Computed values

crystal & symmetry & case & experimental value & theory & remark & result \\
\hline
monoclinic Cu$_2$InAlO$_4$ & C2/m & -0.5% biaxial strain in the (001) plane & - & r2SCAN & doubtful & m$_h$* (harmonic average over directions) 3.054 m0 \\
tetragonal Sn$_2$GeSi & P$\bar{4}$m2 & - & - & PBE & - & ΔH$_f$ 0.09 eV atom⁻¹ \\
Ag2CuIn & P4/mmm & - & - & MACE-MPA-0 (machine-learned potential) & - & ΔH$_f$ 0.03 eV atom⁻¹ \\
WMoTe$_4$ & - & 2D sheet, +0.5% biaxial strain in its plane & - & PBEsol & - & average nearest-neighbour interatomic distance 2.717 Å; thickness d from the bottommost to the topmost atom 3.609 Å; minimum first-shell coordination distance d$_{min}$ of W 2.720 Å; maximum distance from W to its first-shell neighbors 2.722 Å \\
monoclinic In$_2$SbBi & P2$_1$/m & - & - & PW91 & - & near-Fermi-level density of states (DOS, window half-width ≈ 0.2 eV) 0.274 states/eV per atom \\
Fe6AlAsN2 & I-42m & - & - & PBEsol & - & atomic volume 10.0 A^3/atom \\
orthorhombic SnO & Pmn2$_1$ & +1% uniaxial strain along [001] & unstrained SnO (P4/nmm): volume 17.46 Å³/atom (diffraction) & PET-OMAD-S+D3(BJ) (machine-learned potential) & doubtful: it relaxed to a cell whose proportions differ from the given one's by over 8% & atomic volume 16.6 A^3/atom \\
WMoSSe3 & Cm & -2.4% biaxial strain in the (100) plane, other dimensions held & - & PBE+D3(BJ) & - & m$_h$* (harmonic average over directions) 0.986 m0; strain energy 17.92 meV atom⁻¹; average in-plane stress (tensile positive) -6.541 GPa \\
hexagonal WC & P6$_3$mc & - & WC (P-6m2): volume 10.32 Å³/atom (diffraction) & r2SCAN & - & atomic volume 12.7 A^3/atom \\
monoclinic HfSiP$_2$Cl$_2$ & Pm & at 0.5 GPa & - & rev-vdW-DF2 & - & computed band gap 0.00 eV \\
trigonal MoW & P3m1 & - & - & PBE & - & near-Fermi-level density of states (DOS, window half-width ≈ 0.2 eV) 0.787 states/eV per atom \\
cubic PdSe$_2$ & Pa$\bar{3}$ & at 3 GPa & - & AM05 & - & near-Fermi-level density of states (DOS, window half-width ≈ 0.4 eV) 0.550 states/eV per atom \\
NiAs-type CrTe & - & -2% biaxial strain in the (0001) plane & unstrained CrTe (P63/mmc): saturation moment per atom 1.25 μB & r2SCAN & - & net magnetization 1.91 μ_B/atom \\
hexagonal AuPdIn & P6$_3$/mmc & on the lattice of AuCoIn & - & PBEsol & - & near-Fermi-level density of states (DOS, window half-width ≈ 0.2 eV) 0.307 states/eV per atom \\
trigonal Ga$_4$Se$_3$S & P3m1 & - & - & optB86b-vdW & - & m$_e$* 0.12 m0 \\
hexagonal RhCu & P$\bar{6}$m2 & - & - & PBEsol & doubtful: it includes the strain energy of another functional's geometry & ΔH$_f$ 0.12 eV atom⁻¹ \\
orthorhombic Pb$_2$ZrTiO$_6$ & Amm2 & - & - & PBE & doubtful & unit cell dimension c 8.879 Å \\
orthorhombic Ba$_2$YInSe$_5$ & Cmc2$_1$ & +4.5% biaxial strain in the (001) plane & - & r2SCAN & - & m$_h$* (harmonic average over directions) 0.568 m0; strain energy 21.76 meV atom⁻¹; average in-plane stress (tensile positive) 2.485 GPa \\
hexagonal LaHf$_3$Bi$_5$ & P$\bar{6}$2m & at 3 GPa & - & PBE & - & computed band gap 0.00 eV \\
hexagonal Li$_3$Sb & - & at 4.5 GPa & - & PBEsol & - & relative change in volume ΔV/V$_0$ -11.35 % \\
rhombohedral W$_3$Mo$_3$Co$_7$ & R3m & - & - & PBEsol & - & ΔH$_f$ -0.07 eV atom⁻¹ \\
trigonal MgCdZnO$_3$ & P3m1 & -2% biaxial strain in the (0001) plane & - & PBEsol & - & cell parameter a 3.037 Å; unit cell dimension c 7.821 Å; calculated density 6.648 g/cm³; average nearest-neighbour interatomic distance 2.146 Å; minimum first-shell coordination distance d$_{min}$ of Mg 2.098 Å; maximum distance from Mg to its first-shell neighbors 2.114 Å \\
trigonal Fe$_2$Ni & P$\bar{3}$m1 & -2% biaxial strain in the (0001) plane & - & PBE & - & cell parameter a 2.471 Å; unit cell dimension c 6.339 Å; calculated density 8.440 g/cm³; average nearest-neighbour interatomic distance 2.471 Å; minimum first-shell coordination distance d$_{min}$ of Ni 2.471 Å; maximum distance from Ni to its first-shell neighbors 2.523 Å \\
monoclinic Al$_4$PAsSb$_2$ & Cm & -1% biaxial strain in the (100) plane & - & PBEsol & - & m$_h$* (harmonic average over directions) 0.215 m0; strain energy 2.212 meV atom⁻¹; average in-plane stress (tensile positive) -1.382 GPa \\